Computed values

Zn₄Al₃GaAs₄O₄ (P1, triclinic) by GGA-PBEsol -> K_0 86 GPa
baddeleyite-type TiO2 (P21/c) by r²SCAN -> theoretical direct gap E_g,dir 2.776 eV [lab value: TiO2 (anatase, I41/amd): smallest direct gap = 3.98 eV (experiment quoted from earlier work)]
CN (Pnnm, orthorhombic), -1% strain applied along the [010] axis by r²SCAN (remark: without LO-TO splitting) -> highest Γ-point phonon frequency 1357 cm^-1 [lab value: unstrained CN (Pbca): highest zone-centre phonon = 2340 cm⁻¹ (20 K, Raman spectroscopy)]
TaNb₂C₃ (P4/nmm, tetragonal) by GGA-PBEsol -> stiffness matrix element C33 708.4 GPa, stiffness matrix element C44 174.6 GPa, ν_VRH 0.232, polycrystalline longitudinal sound velocity 7.777 km/s, aggregate shear-wave velocity V_S 4.594 km/s, Debye temperature from elastic constants 681.5 K
Ti₃Pt (Pm3̄n, cubic) by GGA-PBEsol -> volume per atom 15 Å³/atom [lab value: volume = 15.91 Å³/atom (diffraction)]
Hf4AuN2S (P-6m2) by r²SCAN -> E_f -1.4 eV/atom
LiNi4Sb (F-43m) by GGA-PBEsol (remark: without LO-TO splitting) -> highest Γ-point phonon frequency 381 cm^-1
Na₂LiInI₄ (I4/mmm, tetragonal) by PET-OMat-S (machine-learned potential) -> E_f -1.1 eV/atom